WC run on CoGeNiSi (P2_1, no. 4), under biaxial strain of -1.6% in the (001) plane finished: volume = 11.4 Å3/atom
MACE-MPA-0 (machine-learned potential) run on KO3Ta (Pm-3m, no. 221), under biaxial strain of +0.8% in the (111) plane finished: volume = 13.2 Å3/atom; vs expt.: unstrained KO3Ta (Pm-3m): volume = 12.69 Å³/atom (298 K, diffraction)
DFT-PBE run on baddeleyite-type HfO2 finished: volume = 11.8 Å3/atom; vs expt.: volume = 11.53 Å³/atom (diffraction)
rigid-ion Morse (force field) run on Ba3ZrTi2O9 (P4mm), +0.5% uniaxial strain along [001] (remark: doubtful) finished: volume = 13.6 Å3/atom
GFN1-xTB (tight binding) run on rock-salt AsIn finished: volume = 19.5 Å3/atom; vs expt.: AsIn (F-43m): volume = 27.79 Å³/atom (diffraction)
EAM (force field) run on Fe3Pt2Ni3 (P4mm), -4.5% uniaxial strain along [110] finished: volume = 11.5 Å3/atom
DFT-PBE run on NiCuAl (Cm), -1.2% uniaxial strain along [001] finished: volume = 12.3 Å3/atom
MACE-MPA-0 (machine-learned potential) run on Br3Cl3OsRb2 (Fmm2, no. 42) finished: volume = 32.3 Å3/atom
GFN1-xTB (tight binding) run on Co3NiSi8 (R-3m, no. 166), under biaxial strain of -1% in the (0001) plane finished: volume = 13.8 Å3/atom
PBE+D3(BJ) run on B2C2HgLi (P-3m1, no. 164), 6 GPa finished: volume = 9.6 Å3/atom
DFT-PBEsol run on ordered Si0.5Ge0.5 (R3m, no. 160), under biaxial strain of -2% in the (11-20) plane finished: volume = 20.7 Å3/atom
PET-OMat-S (machine-learned potential) run on Ca3O7PV (I4mm, no. 107) finished: volume = 11.6 Å3/atom